{"compound": "SrYCoO₄", "space_group": "Cmmm", "system": "Amm2 order with 67% unlike pairs", "method": "AM05", "maximum local spin moment [Bohr magnetons]": 0.332}
{"compound": "Mn2OTe", "space_group": "R-3m", "method": "DFT (PBE)", "remark": "doubtful: the average over energy may be far from the value at the Fermi level itself, and can even change the other way", "DOS near EF (about ±0.2 eV) [states/eV per atom]": 0.267}
{"compound": "Au", "space_group": "Fm-3m", "method": "revTPSS", "DOS near EF (about ±0.2 eV) [states/eV per atom]": 0.279, "mean magnitude of the group velocity on the Fermi surface [10⁵ m/s]": 13.57, "Voigt–Reuss–Hill shear modulus [GPa]": 29.86, "isotropic Young's modulus in the Voigt–Reuss–Hill (VRH) scheme [GPa]": 84.82, "elastic stiffness constant C11 [GPa]": 199.0, "elastic stiffness constant C12 [GPa]": 167.1, "lab value": "shear modulus 28.2 GPa (polycrystal), Young's modulus 80 GPa (fcc, 293 K), C11 186 GPa (single crystal, 298 K, adiabatic), C12 157 GPa (fcc, single crystal, 298 K)"}
{"compound": "W₂MoSnS₈", "space_group": "P6̄m2", "method": "rev-vdW-DF2", "formation energy [eV atom⁻¹]": -0.72}
{"compound": "YFe₂ZnP₃", "space_group": "Cmcm", "method": "DFT (PBE)", "maximum local spin moment [Bohr magnetons]": 2.250}
{"compound": "SnWO₅", "space_group": "Pm", "method": "DFT (PBEsol)", "V/N [Å^3/atom]": 13.6}
{"compound": "NaCuTe", "space_group": "P4/nmm", "method": "DFT (r2SCAN)", "V/N [Å^3/atom]": 22.5, "lab value": "volume 22.73 Å³/atom (diffraction)"}
{"compound": "TaNbRu₅Pt", "space_group": "Pmm2", "system": "-2% biaxial strain in the (001) plane", "method": "DFT (PBEsol)", "V/N [Å^3/atom]": 14.2}
{"compound": "Ba₂Lu₂Mn₄O₁₁", "space_group": "Cmmm", "method": "PBE+U", "V/N [Å^3/atom]": 12.5}
{"compound": "TiSiN₂O", "space_group": "Cm", "method": "MACE-MPA-0 (machine-learned potential)", "bulk modulus K [GPa]": 97}
{"compound": "MnPtAs", "space_group": "P4₂/mmc", "method": "MACE-MPA-0 (machine-learned potential)", "bulk modulus K [GPa]": 122}
{"compound": "Na₂InSn", "space_group": "F4̄3m", "method": "SevenNet-l3i5 (machine-learned potential)", "formation energy [eV atom⁻¹]": -0.18}